crystal; space group; system; functional; remark; result; experiment
Au3Ga; Pnma; -; LDA; doubtful: it includes the strain energy of another functional's geometry; ΔH_f -0.10 eV per atom; -
Ba2C3; Pnnm; -; r2SCAN; -; hole effective mass m_h* harmonically averaged over directions 0.993 mₑ; -
Y4Al5Zn; Amm2; -; PBEsol; -; volume 21.6 Å^3/atom; -
TiNiCu2; P21/m; -1% biaxial strain in the (001) plane; HSE06; -; volume 12.5 Å^3/atom; -
MgTe; F-43m; -; PBEsol; -; "hole effective mass m_h* harmonically averaged over directions 0.405 mₑ; Hill shear modulus 11.61 GPa; Young's modulus E in the Hill approximation 31.49 GPa; elastic tensor component C11 45.80 GPa; elastic tensor component C12 31.96 GPa"; -
Pb2AlNbO6; Fm-3m; -; r2SCAN; doubtful; effective mass of electrons 0.67 mₑ; -
Hf2Mn2Zn; Immm; -; SevenNet-l3i5 (machine-learned potential); doubtful: it relaxed to a cell whose proportions differ from the given one's by over 8%; ΔH_f -0.14 eV per atom; -
La2Rh4FeP3; P-4m2; -; revTPSS; -; "average DOS within approximately ±0.2 eV of the Fermi level 0.569 states/eV per atom; spin polarization near E_F -8.41 %; largest atomic spin magnetic moment 2.708 μB"; -
thortveitite-type indium digermanate; C2/m; under biaxial strain of -3.6% in the (100) plane; PBEsol; -; volume 12.6 Å^3/atom; unstrained In2Ge2O7 (C2/m): volume = 12.73 Å³/atom (300 K, diffraction)
L12 FePt3; Pm-3m; pressurized to 2.5 GPa; MACE-MPA-0 (machine-learned potential); not the ground state; volume 14.8 Å^3/atom; FePt3 (Pm-3m) at ambient pressure: volume = 14.42 Å³/atom (diffraction)
HfTiAu2Cu2In2; I-4; -; r2SCAN; -; volume 17.6 Å^3/atom; -
In2GaSbN4; Amm2; -; PET-OMat-S (machine-learned potential); -; ΔH_f 0.16 eV per atom; -